Computed values

formula; symmetry; case; theory; remark; result; experimental value
MnNi3S4; P-43m, #215; in the unit cell of ZnNi3S4; SOGGA; -; density of states within about 0.2 eV of the Fermi level 0.587 states/eV per atom; -
LaYBiO2; P4/mmm, #123; -; DFT-r2SCAN; -; density of states within about 0.2 eV of the Fermi level 0.134 states/eV per atom; -
Zr2PbP; P63/mmc, #194; -; DFT-PBEsol; -; density of states within about 0.2 eV of the Fermi level 0.687 states/eV per atom; -
Ti3Ni3Si2Ge; P-6, #174; in the unit cell of Ti3Pd3Si2Ge; DFT-r2SCAN; -; density of states within about 0.2 eV of the Fermi level 0.649 states/eV per atom; -
LaGe; P63/mmc, #194; starting from the wurtzite structure; DFT-PBEsol; -; "density of states within about 0.2 eV of the Fermi level 1.589 states/eV per atom; energy relative to the Cmcm structure 669.3 meV/atom"; -
Nb4Ga3; P6/mmm, #191; -; DFT-PBEsol; -; "density of states within about 0.2 eV of the Fermi level 0.842 states/eV per atom; shear modulus (Hill average) 78.70 GPa; Young's modulus (Hill average) 205.3 GPa; elastic constant C11 265.2 GPa; elastic constant C12 143.0 GPa; elastic constant C13 103.4 GPa"; -
Cu3Se2; R32, #155; under 16 GPa; DFT-PBEsol; -; density of states within about 0.2 eV of the Fermi level 0.734 states/eV per atom; -
YNi3Si2; P6/mmm, #191; in the unit cell of YRh3Si2; DFT-HSE06; -; "density of states within about 0.2 eV of the Fermi level 0.282 states/eV per atom; spin polarisation near the Fermi level 20.75 %; largest spin moment on one atom 0.520 μB"; -
Nb5W4Mo; P4/mmm, #123; -; r2SCAN+rVV10; -; density of states within about 0.2 eV of the Fermi level 0.654 states/eV per atom; -
MnPtCu2; P4/mmm, #123; under 2.5 GPa; PBEsol+SOC; -; "density of states within about 0.2 eV of the Fermi level 0.358 states/eV per atom; largest spin moment on one atom 3.770 μB; largest orbital moment on one atom, in size 0.042 μB"; -
TaAg5; P4/mmm, #123; -; DFT-r2SCAN; -; density of states within about 0.2 eV of the Fermi level 0.550 states/eV per atom; -
In2CuSn; Fm-3m, #225; under 4 GPa; DFT (LDA); -; density of states within about 0.2 eV of the Fermi level 0.522 states/eV per atom; -
Ca5Au4Cd; P4/mmm, #123; -; DFT-HSE06; doubtful; density of states within about 0.2 eV of the Fermi level 0.449 states/eV per atom; -
Ti4N3; I4/mmm, #139; -; LAK; -; density of states within about 0.2 eV of the Fermi level 0.536 states/eV per atom; -
B19 TiAu; Pmma; at 5 GPa; DFT-PBEsol; -; "density of states within about 0.2 eV of the Fermi level 0.941 states/eV per atom; mean Fermi velocity 3.302 10⁵ m/s; spin polarisation near the Fermi level 5.78 %; largest spin moment on one atom 0.381 μB"; TiAu (Pmma): ordered moment 0.15 μB (for Ti, at 2 K, by neutron diffraction, on a polycrystal)
SrY2S3; Immm; -; DFT-HSE06; -; density of states within about 0.2 eV of the Fermi level 0.296 states/eV per atom; -
Cd3SnZnSe5; R3m, #160; -; DFT-HSE06; -; density of states within about 0.2 eV of the Fermi level 0.100 states/eV per atom; -
HfTiCSi; R3m, #160; -; TPSS; -; "density of states within about 0.2 eV of the Fermi level 0.410 states/eV per atom; mean Fermi velocity 4.743 10⁵ m/s"; -
LuAu2; P6/mmm, #191; uniaxially strained by +3.6% along [0001]; DFT-PBEsol; -; "density of states within about 0.2 eV of the Fermi level 0.591 states/eV per atom; mean Fermi velocity 5.991 10⁵ m/s; uniaxial stress, positive in tension 3.678 GPa"; -
Zr3Ir2RhGa3; P-62m, #189; -; DFT-r2SCAN; -; density of states within about 0.2 eV of the Fermi level 0.472 states/eV per atom; -
TaNb3B4; Pm-3m, #221; uniaxially strained by +1.6% along [110]; r2SCAN+D3(BJ); -; "density of states within about 0.2 eV of the Fermi level 0.210 states/eV per atom; energy relative to the unstrained cell 3.472 meV/atom; uniaxial stress, positive in tension 5.700 GPa"; -
Pd6In2SnSb; P-6m2, #187; in the unit cell of Ni6In2SnSb; DFT-r2SCAN; -; density of states within about 0.2 eV of the Fermi level 0.340 states/eV per atom; -
MoNiAg2Al6; Amm2, #38; uniaxially strained by -3% along [100]; DFT (LDA); -; density of states within about 0.2 eV of the Fermi level 0.367 states/eV per atom; -
Mn3Si; Pm-3n; -; DFT-PBEsol; doubtful; density of states within about 0.2 eV of the Fermi level 1.390 states/eV per atom; -